First-principles data

cubic spinel zinc indate
functional: GGA-PBE
mean atomic volume: 13 Å³/atom

ordered WS1.5Se0.5, ultrathin sheet, +2% equibiaxial in-plane strain
functional: GGA-PBE
remark: doubtful
VBM depth below vacuum: 5.7 eV

ordered Hf0.5Zr0.5O2 (P21/c)
functional: DFT-LDA
heat of formation: -3.8 eV per atom

GaInO3 (R-3)
functional: GGA-PBE
heat of formation: -1.7 eV per atom

TiMoSe4 (P2/m)
functional: rVV10
heat of formation: -0.7 eV per atom

Mo2S3Se (R3m)
functional: PBE+D3(BJ)
ρ_calc: 5.726 g/cm3
mean nearest-neighbor separation: 2.421 Å
lattice parameter along the a axis: 3.183 Å
c lattice constant: 36.39 Å
average nearest-neighbor distance at the 6-coordinate Mo site: 2.432 Å

1T-PtSe2 (P-3m1)
functional: optB88-vdW
remark: doubtful: it relaxed to a cell whose proportions differ from the given one's by over 8%
N(E) within ~0.2 eV of EF: 0.160 states/eV per atom
Fermi velocity averaged over the Fermi surface: 3.453 10⁵ m/s

PdTeSe (P21/c), under uniaxial strain of +1.6% in the [001] direction, other dimensions fixed
functional: GGA-PBE
N(E) within ~0.4 eV of EF: 0.567 states/eV per atom
ΔE vs. the undeformed cell: 1.755 meV per atom
uniaxial tensile stress (negative in compression): 1.500 GPa

Si3Ge2Sn (Imm2)
functional: PET-OMAD-S (machine-learned potential)
remark: without LO-TO splitting
highest-frequency Γ mode without LO–TO splitting: 457 1/cm

Hf3WCN3 (P4mm)
functional: rSCAN
remark: doubtful: it includes the strain energy of another functional's geometry
heat of formation: -1.3 eV per atom

BaAl4Si3 (P4/mmm)
functional: GGA-PBE
elastic constant C33: 58.72 GPa
elastic constant C44: 11.83 GPa
Poisson's ratio (Hill): 0.348
speed of sound (longitudinal, polycrystalline): 4.564 km s⁻¹
transverse elastic wave velocity in the polycrystal: 2.202 km s⁻¹
θD from the mean sound velocity: 264.4 K

ordered Ge0.5Si0.5O2 (Cmmm), +1% biaxial strain parallel to (001)
functional: rigid-ion Morse (force field)
ΔE vs. the undeformed cell: 2.486 meV per atom
average in-plane stress (σxx + σyy)/2 (tensile > 0): 4.391 GPa

zinc-blende BP (F-43m), +1.5% biaxial strain in the (001) plane
functional: GFN1-xTB (tight binding)
remark: without LO-TO splitting
highest-frequency Γ mode without LO–TO splitting: 767 1/cm
lab value: unstrained BP (zinc blende, F-43m): highest zone-centre phonon = 794 cm⁻¹ (300 K, Raman scattering)

CoPdNi2 (C2/m)
functional: GGA-PBE
heat of formation: 0.1 eV per atom

forsterite (magnesium orthosilicate) (Pnma), [100] axis strained uniaxially by -1.5%
functional: PET-OMat-S (machine-learned potential)
mean atomic volume: 11 Å³/atom
lab value: unstrained Mg2SiO4 (Pnma): volume = 10.31 Å³/atom (77 K, diffraction)

In3Ga3WO12 (R3), +2% biaxial strain parallel to (0001)
functional: GGA-PBE
mean atomic volume: 12 Å³/atom

ordered Sn0.5Ge0.5S2 (P-3m1)
functional: rVV10
conduction-band effective mass: 0.40 m0

rock-salt zirconium nitride, +2.4% biaxial strain parallel to (001)
functional: r²SCAN
remark: without LO-TO splitting
highest-frequency Γ mode without LO–TO splitting: 504 1/cm

InGa4AlP6 (R3)
functional: GFN1-xTB (tight binding)
Hill shear modulus: 36.44 GPa
E_Hill: 93.42 GPa
elastic constant C11: 124.3 GPa
elastic constant C12: 50.23 GPa
elastic constant C13: 36.70 GPa
elastic constant C33: 146.4 GPa

ZrAg (R-3m)
functional: GGA-PBEsol
heat of formation: 0.1 eV per atom

ZrSnS4, ultrathin sheet, in-plane uniaxial ε = +2%, ⊥ shortest lattice translation, other dimensions kept constant
functional: MACE-MPA-0 (machine-learned potential)
remark: without LO-TO splitting
highest-frequency Γ mode without LO–TO splitting: 294 1/cm

HfTi3AlN3 (P-3m1), under uniaxial strain of +1% in the [0001] direction, other dimensions fixed
functional: DFT-LDA
mean nearest-neighbor separation: 2.187 Å
shortest N–neighbor distance in the first coordination shell: 2.054 Å
longest center-to-vertex distance in the N coordination polyhedron: 2.178 Å

TiPtS4 (C2/m), under an applied pressure of 3 GPa
functional: PBE+D3(BJ)
calculated bandgap: 0.0 eV

PbSiCSn (P3m1)
functional: DFT-LDA
heat of formation: 0.5 eV per atom